Computed values

With vdW-DF2, we obtain for PbBrF [P4/nmm] an isotropic shear modulus of 13.4 GPa, an isotropic Young's modulus of 35.5 GPa, an isotropic Poisson's ratio of 0.322, an elastic constant C11 of 66.4 GPa, an elastic constant C12 of 32.5 GPa and an elastic constant C13 of 28.5 GPa.
Experimentally, AgAsSe2 (phase not stated) has a formation enthalpy of -54.4 kJ/mol (298 K, EMF). Calculations on AgAsSe2 [R-3m] with HSE06 yield a formation energy of -0.07 eV/atom.
With HSE06, corrected for spin-orbit coupling, we obtain for Tb4GaSbS9 [Aea2] a formation energy of -1.73 eV/atom.
In experiments on RbF (Fm-3m), the highest zone-centre phonon is 156 cm⁻¹ (far-infrared reflection). Calculations on rock-salt rubidium fluoride [Fm-3m] with r2SCAN0 (remark: without LO-TO splitting) yield a highest zone-center phonon of 160 cm-1.
Calculations on CsAg5Te3 [P42/mnm] with HSE06+D3 yield a calculated least direct gap of 0.56 eV.
With HSE06+D3, we obtain for lithium perchlorate (LiClO4) [Pnma] a calculated band gap of 8.64 eV.
With BEEF-vdW, we obtain for strontium dioxide (SrO2) [I4/mmm] a calculated least direct gap of 3.29 eV.
As measured, TaC (Fm-3m) has a bulk modulus of 344 GPa (room-temperature experiment of Brown et al. 1966). With r2SCAN0, we obtain for rock-salt TaC [Fm-3m] a bulk modulus of 363 GPa.
As measured, La5Si3 (I4/mcm) has a volume of 28.05 Å³/atom (diffraction). With HSEsol, we obtain for La5Si3 [I4/mcm] a volume of 27.2 Å³/atom.
Experiment gives AgI (F-43m) an electronic permittivity of 4.9 (zincblende). With r2SCANh, we obtain for zinc-blende silver monoiodide an electronic permittivity of 4.37.
Experimentally, RbCl (Fm-3m) has an electronic permittivity of 2.18 (square of refractive index). With r2SCAN+rVV10 with independent particles and r2SCAN+rVV10's gap, we obtain for B1 rubidium chloride (cell and ions relaxed in r2SCAN+rVV10) an electronic permittivity of 2.48.
With LDA, we obtain for CsInCl3 [I4/m] a formation energy of -1.65 eV/atom.